With optB88-vdW, we obtain for neutral antisite Se on the S sublattice in trigonal ordered PtS$_{0.4}$Se$_{1.6}$ (space group #164) (pure-element reservoirs, 45-atom supercell) (remark: doubtful: it includes the strain energy of another functional's geometry) a formation energy E$_{f}$ of 0.42 eV. With DFT-r2SCAN, we obtain for tetragonal strontium titanium oxide(100) (t$_{film}$ = 5.6 Å) an E$_{vac}$ − E$_{CBM}$ of 2.13 eV. Measurements on SrTiO3 (Pm-3m) find an electron affinity of 3.9 eV. Calculations on Ga replacing Cu in tetragonal CoRuCuAl (space group #119) (1 in every 8 substituted) with DFT-PBEsol yield a lattice parameter along the a axis of 3.715 Å, a lattice parameter c of 7.119 Å, an average distance from the dopant site to its 12 nearest neighbors of 2.611 Å and an atomic volume change ΔΩ/Ω$_{0}$ of 0.675 %. Calculations on ThCr2Si2-type BaRu$_{2}$As$_{2}$(101) (t$_{film}$ = 3.9 Å) with DFT-r2SCAN yield an E$_{vac}$ − E$_{VBM}$ of 4.34 eV. Calculations on bcc indium with DFT (LDA) (remark: doubtful) yield a density of states within about 0.4 eV of the Fermi energy of 0.470 states/eV per atom. Calculations on trigonal IrCo$_{2}$ (space group #164) (-0.8% biaxial strain in the (0001) plane) with DFT (LDA) yield a density of states within about 0.4 eV of the Fermi energy of 1.149 states/eV per atom, a spin polarisation in the vicinity of the Fermi level of -12.81 % and a maximum site-projected spin moment of 1.573 μB. Calculations on a sheet of HfSeTe with DFT-HSE06 yield a calculated bandgap of 0.37 eV. Calculations on neutral antisite Sb on the Se sublattice (next to 3 Sb) in monoclinic BiSb$_{3}$Se$_{3}$Te$_{3}$ (space group #8) (simulation box of 30 atoms) with PBE+D3(BJ) yield an avg. 1NN radial relaxation around the defect (+ outward, − inward) of -0.009 Å and a maximum displacement of a host atom from its unrelaxed position of 0.081 Å. Calculations on the (001) surface of beta-FeP4 (space group C2/c) (19.2 Å film) with DFT-PBEsol (remark: doubtful) yield an E$_{vac}$ − E$_{F}$ of 5.12 eV. Calculations on In substituting for Cd (next to 1 S and 3 Se) in CdZnSSe (space group P3m1) (1 in 8) with DFT-PBE yield a lattice parameter along the a axis of 4.103 Å, a lattice parameter c of 13.68 Å, an average distance from the dopant site to its 4 nearest neighbors of 2.616 Å and an atomic volume change ΔΩ/Ω$_{0}$ of 1.041 %. With PW91, we obtain for a neutral Co vacancy defect in cubic VCoSi (space group #216) (pure-element reservoirs, 24-atom supercell) (remark: doubtful: it includes the strain energy of another functional's geometry) a formation energy E$_{f}$ of 3.10 eV. Calculations on hexagonal ordered Sn$_{0.5}$Ge$_{0.5}$ (space group #187) with MACE-MPA-0 (machine-learned potential) yield a volume of 29.0 Å3/atom. With DFT-PBEsol, we obtain for the (001) surface of LiNbO3 (space group C2/c) (19.6 Å film) a calculated bandgap of 2.77 eV. When bulk LiNbO3 (ferroelectric, congruent, R3c) is measured, the optical gap is 3.94 eV (UV-VIS absorption). With PET-OMat-S (machine-learned potential), we obtain for Hf replacing Ta (site 1 of 3) in triclinic Zr$_{2}$Ta$_{5}$C$_{7}$ (space group #2) (1 in every 10 substituted) a substitution energy of -0.92 eV. With DFT-PBEsol, we obtain for Ni2MnGa (space group I4/mmm) a volume of 11.6 Å3/atom. Calculations on tetragonal ZrGa$_{3}$(100) (space group #139) (t$_{film}$ = 5.9 Å) with DFT-r2SCAN yield a density of states within about 0.2 eV of the Fermi energy of 0.528 states/eV per atom.